1. BaO6Pb2Sr (I-42m, No. 121): MACE-MPA-0 (machine-learned potential) atomic volume 16 Å³/atom
2. Pt2Ta (Cmcm, No. 63): MACE-MPA-0 (machine-learned potential) atomic volume 16 Å³/atom; vs experimental value: volume = 15.90 Å³/atom (diffraction)